First-principles data

We ran PBEsol+D3(BJ) on Al$_2$GaIn$_3$N$_6$ [Cm] (remark: doubtful: it includes the strain energy of another functional's geometry) and found that its configurational energy relative to the ordered Pm structure containing 50% unlike pairs is 1.235 meV atom⁻¹.
We ran TM on InN [P42/mnm] (-1.5% biaxial strain in the (001) plane, other dimensions held) and found that its strain-induced change in total energy is 6.195 meV atom⁻¹ and its average in-plane normal stress (+ tensile, − compressive) is -3.882 GPa.
When CrW$_3$B$_4$ [Imm2] (+1.5% axial strain in the [100] direction) is calculated with DFT (r2SCAN), the mean atomic volume is 10.0 Å³/atom.
When Pt$_6$MnIn$_5$ [Immm] is calculated with DFT (r2SCAN), the mean atomic volume is 17.3 Å³/atom.
When Co$_4$TiZrSc$_2$ [P4/mmm] (under biaxial strain of +3.6% in the (100) plane, other dimensions fixed) is calculated with DFT (r2SCAN) (remark: doubtful), the average DOS within approximately ±0.2 eV of the Fermi level is 0.402 states/eV per atom, the spin polarisation in the vicinity of the Fermi level is 60.89 %, the largest local magnetic moment (spin contribution) is 1.403 μB, the strain-induced change in total energy is 33.14 meV atom⁻¹ and the average in-plane normal stress (+ tensile, − compressive) is 8.952 GPa.
When zinc tin trioxide [P4/mbm] is calculated with hybrid DFT (HSE06), the calculated minimum direct energy gap is 2.355 eV and the median energy of optical transitions is 8.917 eV. Measurements on ZnSnO3 (R-3) find an optical gap of 3.7 eV (at an unstated temperature, by optical absorption).
When SnAlFe$_{14}$ [Cmmm] ((010)-plane biaxial strain: +1%) is calculated with DFT (r2SCAN), the magnetic moment is 2.30 μB per atom.
When ScGe$_2$BiTe$_5$ [P3m1] is calculated with MN12-SX, the calculated bandgap is 1.19 eV.
When CoNi4Ag3 [Cmmm] is calculated with DFT (PBEsol), the mean atomic volume is 12.7 Å³/atom.
We ran hybrid DFT (HSE06) on coesite (SiO2) [C2/c] and found that its mean atomic volume is 11.6 Å³/atom. In experiments on it, the volume is 11.38 Å³/atom (diffraction).
When WNb$_6$ [C2/m] is calculated with DFT (r2SCAN), the mean atomic volume is 17.6 Å³/atom.
When Zr$_2$TiHfO$_2$ [P1] is calculated with WC, the average DOS within approximately ±0.4 eV of the Fermi level is 0.390 states/eV per atom.
We ran DFT (r2SCAN) on In$_7$PBi$_4$Sb$_2$ [R3m] and found that its average DOS within approximately ±0.4 eV of the Fermi level is 0.084 states/eV per atom.
When Hg$_2$U [P6/mmm] ((0001)-plane biaxial strain: +1.2%) is calculated with MACE-MPA-0 (machine-learned potential), the strain-induced change in total energy is 3.290 meV atom⁻¹ and the average in-plane normal stress (+ tensile, − compressive) is 1.829 GPa.
We ran DFT (r2SCAN) on Au$_6$PtAg [I4/mmm] (under biaxial strain of +2.25% in the (110) plane, other dimensions fixed) and found that its calculated bandgap is 0.00 eV.
We ran vdW-DF3-opt1 on Sc5SiTe4 [I4/m] (remark: doubtful: it includes the strain energy of another functional's geometry) and found that its formation energy from the elements is -1.14 eV atom⁻¹.
We ran HSE06+D3(BJ) on CH$_7$N$_7$O$_4$ [Pc] (under 4 GPa) and found that its mean atomic volume is 7.9 Å³/atom. As measured, CH7N7O4 (Pc) at ambient pressure has a volume of 9.59 Å³/atom (293 K, diffraction).
When ordered Sn$_{0.5}$Si$_{6.5}$Pb [P$\bar{4}$2m] ((001)-plane biaxial strain: -1.2%) is calculated with PET-MAD-S 1.6 (machine-learned potential), the mean atomic volume is 22.9 Å³/atom.
When PbHgSSe [P3m1] is calculated with rMGGAC, the calculated minimum direct energy gap is 1.386 eV.
We ran PET-OMat-S (machine-learned potential) on Ni$_2$Pd$_2$GeSi [P4mm] and found that its isotropic shear modulus μ (Hill approximation) is 54.13 GPa, its Young's modulus (Voigt–Reuss–Hill average) is 146.8 GPa, its c$_{11}$ is 206.4 GPa, its c$_{12}$ is 160.3 GPa, its c$_{13}$ is 127.7 GPa and its c$_{33}$ is 295.9 GPa.
We ran PET-OMat-S (machine-learned potential) on Pd$_2$Sc$_2$Ge$_3$ [Cmcm] (remark: without LO-TO splitting) and found that its maximum zone-center phonon frequency (no LO-TO splitting) is 282 cm^-1.
We ran hybrid DFT (HSE06) on FeCsO$_6$I [P312] (under 5 GPa) and found that its calculated bandgap is 3.16 eV.
We ran DFT (r2SCAN) on AgPd$_2$Cd [Fm$\bar{3}$m] and found that its calculated bandgap is 0.00 eV.
We ran BEEF-vdW on FeCrV$_2$ [Fm$\bar{3}$m] and found that its average DOS within approximately ±0.2 eV of the Fermi level is 0.537 states/eV per atom and its average band velocity magnitude at E$_F$ is 2.650 10⁵ m/s.